- Ta2CN in P-6m2: BLYP mean atomic volume 12 Å^3/atom
- SrCd2As2 in P-3m1, biaxial ε∥ = +2.4%, (0001) plane: PBEsol mean atomic volume 26 Å^3/atom
- FeCd13 in C2/m, -3% uniaxial strain along [010]: PET-OMat-S (machine-learned potential) mean atomic volume 22 Å^3/atom
- CuAlNBr in R3m: vdW-DF-cx mean atomic volume 17 Å^3/atom
- TiMo2N3 in P63/mmc: PBE mean atomic volume 10 Å^3/atom
- Ti2Pt2GeSi in Pmn21: r2SCAN mean atomic volume 15 Å^3/atom
- ordered Sn0.1Si0.4Ge0.5 in Cm: PBE mean atomic volume 23 Å^3/atom
- Hf5CoSn3 in P63/mcm: PBE mean atomic volume 21 Å^3/atom
- IrCu5 in R-3m, under 3 GPa: PBEsol mean atomic volume 13 Å^3/atom
- Co in Fm-3m: LDA mean atomic volume 10 Å^3/atom [lab value: volume = 11.13 Å³/atom (291 K, diffraction)]
- ZnLi in Pm-3m: PET-MAD-S 1.6 (machine-learned potential) mean atomic volume 14 Å^3/atom [lab value: ZnLi (Fd-3m): volume = 15.14 Å³/atom (diffraction)]
- NiPtAg2Au4 in P4/mmm: PBEsol mean atomic volume 16 Å^3/atom
- Sr5Al9 in R-3m, biaxial ε∥ = +1%, (0001) plane: PET-OMAD-S (machine-learned potential) mean atomic volume 25 Å^3/atom [lab value: unstrained Sr5Al9 (R-3m): volume = 25.47 Å³/atom (diffraction)]
- beta-TiPt: PBEsol mean atomic volume 16 Å^3/atom [lab value: volume = 16.26 Å³/atom (diffraction)]
- cubic Rb3Bi in Fm-3m, +0.8% uniaxial strain along [110]: PBEsol mean atomic volume 44 Å^3/atom
- GaPO4 (gallium phosphate) in Pnma: r2SCAN mean atomic volume 11 Å^3/atom [lab value: GaPO4 (P3121): volume = 12.60 Å³/atom (173 K, diffraction)]